Simulation summary

Calculations on tetragonal V2O(PO4) with r2SCAN+U yield a site moments (V) of 1.92 μB. Experimentally, V2O(PO4) (C2/c) has an ordered moment of 1.2 μB (single crystal, for V, 4 K, single-crystal neutron diffraction). With r2SCAN+rVV10, we obtain for RuV5Te12 (C2/m) a site moments (Ru) of 0.07 μB. Calculations on V4OF11 (P1) with r2SCAN+U yield a site moments (O) of -0.18 μB. With r²SCAN, we obtain for Fe3NiSi4 (R3) a site moments (Fe) of 0.76 μB and a site moments (Ni) of 0.19 μB.